Simulation summary

compound, space group, case, functional, theoretical VBM–CBM gap [eV], experiment
HfGeO4, P4/nbm, "(100) surface, 12.7 Å film", DFT-HSE06, 5.42, -
Re2STe3, P-1, -, r²SCAN+D3(BJ), 0.52, -
BaSrBiAt, "R3m, rhombohedral", -, DFT-HSE06, 1.41, -
FrLiHgSe2(100) surface, "I-4m2, tetragonal", thickness t = 4.4 Å, TASK, 2.55, -
Sn3S5Se, Cm, -, B1WC, 2.04, -
SrGeSe3(001) surface, "C2/m, monoclinic", thickness t = 18.8 Å, DFT-HSE06, 2.24, -
Ta2WMn(001) surface, "Pmma, orthorhombic", thickness t = 8.8 Å, HISS+SOC, 0.00, -
HgTl4S2, "P-1, triclinic", -, r²SCAN+SOC, 0.47, -
Ti2Ni2CuAl5(100) surface, "P4/mbm, tetragonal", thickness t = 13.0 Å, DFT-HSE06, 0.00, -
Sr2Au2PAs(11-20) surface, "P-6m2, hexagonal", thickness t = 11.0 Å, DFT-HSE06, 0.45, -
RhPt3, "P4/mmm, tetragonal", -, DFT-PBEsol, 0.00, -
Sb2Ge2O7, "C2/m, monoclinic", -, evGW0@PBEsol, 3.04, -
BaZrO3, R-3c, "(11-20) surface, 5.9 Å film", DFT-PBEsol, 3.66, "bulk BaZrO3 (cubic perovskite, Pm-3m): band gap = 4.76 eV (UV-visible transmittance)"
ScPtSn, "P-62m, hexagonal", -, DFT-r2SCAN, 0.00, -
GaGeSe, "R-3m, rhombohedral", "2D sheet, 1-layer", HISS, 1.69, -
ScOCl, "Pmmn, orthorhombic", -, HISS, 6.85, -